DFT results

## Cu₃AlGeS₅ [P2₁, #4]
DFT (r2SCAN) results
formation enthalpy: -0.61 eV atom⁻¹

## ScAl₅N₅ [P3m1, #156]
DFT (r2SCAN) results
formation enthalpy: -1.45 eV atom⁻¹

## VSi₂ [F222, #22]
DFT (r2SCAN) results
formation enthalpy: -0.46 eV atom⁻¹
observed: VSi2 (P6422): formation enthalpy -112.4 kJ/mol (powder, high-temperature calorimetry)

## Si₂B₃O₆N [R32, #155]
DFT (r2SCAN) results
formation enthalpy: -2.29 eV atom⁻¹

## BaMgZn4 [P6/mmm]
DFT (r2SCAN) results
formation enthalpy: -0.25 eV atom⁻¹

## V₃B₈ [Fmmm, #69]
DFT (r2SCAN) results
formation enthalpy: -0.57 eV atom⁻¹

## epsilon-Ti2N [P42/mnm]
DFT (r2SCAN) results
formation enthalpy: -1.46 eV atom⁻¹
observed: formation enthalpy -397.4 kJ/mol (handbook value quoted as experimental)

## TlTbSe₂ [R3̄m, #166]
r²SCAN+rVV10 results
formation enthalpy: -1.61 eV atom⁻¹

## BaB₃N₃F₂ [P321, #150]
r²SCAN+rVV10 results
formation enthalpy: -2.27 eV atom⁻¹

## V₂Au₃N [P3̄m1, #164]
DFT (PBEsol) results
formation enthalpy: -0.53 eV atom⁻¹

## CuGaI₄ [I4̄, #82]
DFT (LDA) results
formation enthalpy: -0.35 eV atom⁻¹

## Ti₆IrNbO₁₆ [C2/m, #12]
r²SCAN+U results
formation enthalpy: -2.98 eV atom⁻¹